Simulation summary

C15 ZrZn2 (Fd-3m) (at 7.5 GPa) was studied in DFT-LDA, where its volume equals 14.7 Å^3/atom. As measured, ZrZn2 (Fd-3m) at ambient pressure has a volume of 16.86 Å³/atom (diffraction).